zinc-blende aluminum phosphide was studied in DFT (PBE) (remark: without LO-TO splitting), where its maximum zone-center phonon frequency (no LO-TO splitting) equals 426 cm⁻¹. Experimentally, it has a zone-centre TO phonon of 54.62 meV (zincblende, 300 K).
Within revPBE, Sc3InN4 (space group Cmmm) (+1% uniaxial strain along [001]) is found to have a theoretical smallest direct gap of 0.803 eV.
Within DFT (PBEsol), monoclinic ordered Mg0.75Zn0.25Se (space group C2/m, no. 12) is found to have a minimum optical phonon frequency ω_min at the Γ point (imaginary modes negative) of 69.81 cm⁻¹.
A 2D slab of ordered W0.5Mo0.5Se2 (-1.6% in-plane biaxial strain) was studied in HSE06@PBE, where its E_vac − E_CBM equals 3.29 eV.
Within DFT (PBE), monoclinic TiV2NbO8 (space group C2/m, no. 12) (-0.5% (010) biaxial strain) is found to have a cell volume per atom of 10.7 Å3/atom.
Within HSE06@PBE, orthorhombic AgSe (space group Pnma, no. 62) (lattice parameters set to AgTe values) is found to have a theoretical E_gap of 1.08 eV.
trigonal Sn3SiGe5C9 (space group P31m, no. 157) (-1% (0001) biaxial strain) was studied in HSE06@PBE, where its theoretical E_gap equals 1.90 eV.
Pd2Se3S (space group P21) (+1.5% biaxial strain in the (001) plane) was studied in DFT-LDA, where its density of states within about 0.4 eV of the Fermi energy equals 0.361 states/eV per atom.
trigonal HfSiC2 (space group P3m1, no. 156) (ordering with P3m1 symmetry, 12% of pairs unlike) was studied in DFT (PBEsol), where its cell volume per atom equals 12.9 Å3/atom.
orthorhombic manganese(III) phosphate (MnPO4) (space group Cmcm, no. 63) (-2% (001) biaxial strain) was studied in DFT (PBEsol), where its theoretical E_gap equals 0.00 eV.
tetragonal NaCuSc2Te4 (space group P4/mmm, no. 123) was studied in DFT (PBE), where its ρ_calc equals 5.513 g/cm³, its average nearest-neighbour interatomic distance equals 2.936 Å, its unit-cell edge length a equals 5.935 Å, its length of lattice vector c equals 5.873 Å and its average distance from the Cu site to its 6 nearest neighbors equals 2.957 Å.
cubic ordered Cd0.5Zn0.5Sc2O4 (space group F-43m, no. 216) (at 20 GPa) was studied in WC, where its theoretical E_gap equals 3.27 eV.
Within DFT (PBE), Ag (space group Fm-3m) is found to have a cell volume per atom of 17.8 Å3/atom. Experiment gives it a volume of 17.05 Å³/atom (293 K, diffraction).
Within DFT-LDA, rhombohedral antimony selenide is found to have a minimum optical phonon frequency ω_min at the Γ point (imaginary modes negative) of 57.76 cm⁻¹.
Within r2SCAN meta-GGA, trigonal ordered Cd0.5Zn0.5S0.5Se0.5 (space group P3m1, no. 156) is found to have a cell volume per atom of 23.9 Å3/atom.
cubic BaTiO3 (space group Pm-3m) (+1.5% biaxial strain in the (110) plane) was studied in rigid-ion Morse (force field), where its cell volume per atom equals 13.1 Å3/atom. In experiments on unstrained BaTiO3 (Pm-3m), the volume is 12.89 Å³/atom (diffraction).